Simulation summary

optB86b-vdW predicts that tetragonal BaPt4Al4 (I4/m) has a density of states N(E) averaged over approximately EF ± 0.2 eV of 0.364 states/eV per atom. r2SCAN+SOC gives the (001) surface of SrRhAs (P213) (13.0 Å film) a density of states N(E) averaged over approximately EF ± 0.2 eV of 0.488 states/eV per atom. PBEsol predicts that the (001) surface of orthorhombic YAu3 (Pmmn) (15.3 Å film) has a density of states N(E) averaged over approximately EF ± 0.2 eV of 0.512 states/eV per atom. PBEsol predicts that tetragonal Ta2NbMo5 (I4/mmm) has a density of states N(E) averaged over approximately EF ± 0.2 eV of 0.527 states/eV per atom, an isotropic shear modulus μ (Hill approximation) of 108.6 GPa, a Young's modulus (Voigt–Reuss–Hill average) of 284.9 GPa, an elastic stiffness coefficient c11 of 386.2 GPa, an elastic stiffness coefficient c12 of 212.2 GPa and an elastic stiffness coefficient c13 of 156.7 GPa. HISS predicts that a 2D form of monoclinic WMo3ReS10 (Cm) (2 layers) has a density of states N(E) averaged over approximately EF ± 0.2 eV of 0.061 states/eV per atom. r2SCAN predicts that the (11-20) surface of RhNiCu2 (R-3m) (5.1 Å film) has a density of states N(E) averaged over approximately EF ± 0.2 eV of 0.795 states/eV per atom, a spin polarization near the Fermi level of -65.86 % and a largest atomic spin magnetic moment of 1.086 μB. HSE06 gives the (10-10) surface of BaLa2Se3 (P-3m1) (11.3 Å film) a density of states N(E) averaged over approximately EF ± 0.2 eV of 0.413 states/eV per atom. PBEsol predicts that the (100) surface of tetragonal LaYBi (P4/nmm) (4.6 Å film) has a density of states N(E) averaged over approximately EF ± 0.2 eV of 1.697 states/eV per atom. r2SCAN gives monoclinic Fe2CoPt3 (P2/m) a density of states N(E) averaged over approximately EF ± 0.2 eV of 0.605 states/eV per atom, a spin polarization near the Fermi level of -57.30 % and a largest atomic spin magnetic moment of 3.336 μB. PBEsol gives the (100) surface of Nb8Sn (I4/mmm) (9.8 Å film) a density of states N(E) averaged over approximately EF ± 0.2 eV of 1.228 states/eV per atom. vdW-DF3-opt2 gives trigonal BaSc2S3 (P-3m1) a density of states N(E) averaged over approximately EF ± 0.2 eV of 0.481 states/eV per atom. PBEsol predicts that the (11-20) surface of rhombohedral BaSrPtGe (R3m) (4.4 Å film) (remark: doubtful) has a density of states N(E) averaged over approximately EF ± 0.2 eV of 1.070 states/eV per atom. rev-vdW-DF2 predicts that monoclinic ZrTi4Ir (C2/m) has a density of states N(E) averaged over approximately EF ± 0.2 eV of 1.158 states/eV per atom. N12 predicts that the (11-20) surface of rhombohedral HfZr2MoC4 (R3m) (8.1 Å film) has a density of states N(E) averaged over approximately EF ± 0.2 eV of 0.326 states/eV per atom. TM gives a (100)-oriented slab of Ba2Ag (about 12 Å thick) a density of states N(E) averaged over approximately EF ± 0.2 eV of 1.002 states/eV per atom. r2SCAN gives the (110) surface of WCoPt (Imm2) (10.9 Å film) a density of states N(E) averaged over approximately EF ± 0.2 eV of 0.853 states/eV per atom. HSE06 predicts that LaRhSn2 (Cmcm) has a density of states N(E) averaged over approximately EF ± 0.2 eV of 0.365 states/eV per atom. HISS predicts that CeIrGe3 (I4mm) has a density of states N(E) averaged over approximately EF ± 0.2 eV of 0.209 states/eV per atom, a spin polarization near the Fermi level of -3.60 % and a largest atomic spin magnetic moment of 0.993 μB. In experiments on it, the ordered moment is 0.62 μB (for Ce, 1.5 K, powder neutron diffraction). vdW-DF predicts that orthorhombic CoPt3 (Pmmm) has a density of states N(E) averaged over approximately EF ± 0.2 eV of 1.189 states/eV per atom, an avg. Fermi velocity vF of 3.296 10⁵ m/s, a spin polarization near the Fermi level of -26.51 % and a largest atomic spin magnetic moment of 1.957 μB. In the lab, CoPt3 (L1_2 ordered, Pm-3m) shows an ordered moment of 1.64 μB (for Co, bulk, chemically ordered, polarized neutron scattering). BEEF-vdW gives the (101) surface of tetragonal IrNiSn4 (P4/mmm) (7.2 Å film) (remark: doubtful) a density of states N(E) averaged over approximately EF ± 0.2 eV of 0.416 states/eV per atom. LDA+SOC gives a (110) film of Ti2MoAl (about 14 Å thick, with Nb for the outermost Ti) a density of states N(E) averaged over approximately EF ± 0.2 eV of 0.813 states/eV per atom. LDA predicts that the (110) surface of monoclinic BaRu2O8 (C2/m) (14.1 Å film) has a density of states N(E) averaged over approximately EF ± 0.2 eV of 0.860 states/eV per atom, a spin polarization near the Fermi level of 49.93 % and a largest atomic spin magnetic moment of 0.496 μB. vdW-DF3-opt1 predicts that the (110) surface of tetragonal RhAu8 (I4/mmm) (12.1 Å film) has a density of states N(E) averaged over approximately EF ± 0.2 eV of 0.523 states/eV per atom. r2SCAN+D4 gives tetragonal YbAu2 (I4/mmm) a density of states N(E) averaged over approximately EF ± 0.2 eV of 0.306 states/eV per atom and an avg. Fermi velocity vF of 7.333 10⁵ m/s. HSE06 predicts that tetragonal Zr3Pd2In (P4/mmm) has a density of states N(E) averaged over approximately EF ± 0.2 eV of 0.668 states/eV per atom. PBEsol predicts that the (110) surface of cubic TiVWMn (F-43m) (6.4 Å film) has a density of states N(E) averaged over approximately EF ± 0.2 eV of 1.379 states/eV per atom. r2SCAN+SOC predicts that the (10-10) surface of trigonal YGa3Al2 (P-3m1) (15.7 Å film) has a density of states N(E) averaged over approximately EF ± 0.2 eV of 0.316 states/eV per atom. OFR2 predicts that tetragonal Ti3TaIn2 (P4/mmm) has a density of states N(E) averaged over approximately EF ± 0.2 eV of 0.677 states/eV per atom. TM gives the (110) surface of cubic HfPdCuIn (F-43m) (6.8 Å film) a density of states N(E) averaged over approximately EF ± 0.2 eV of 0.760 states/eV per atom. LDA predicts that the (111) surface of cubic CrRh3 (Pm-3m) (6.5 Å film) has a density of states N(E) averaged over approximately EF ± 0.2 eV of 1.312 states/eV per atom, a spin polarization near the Fermi level of 1.70 % and a largest atomic spin magnetic moment of 1.244 μB. mTASK predicts that the (110) surface of MgTi2Nb (P4/mmm) (4.7 Å film) has a density of states N(E) averaged over approximately EF ± 0.2 eV of 1.018 states/eV per atom. PBEsol gives tetragonal SrPdZnSn2 (P4/nmm) a density of states N(E) averaged over approximately EF ± 0.2 eV of 0.401 states/eV per atom.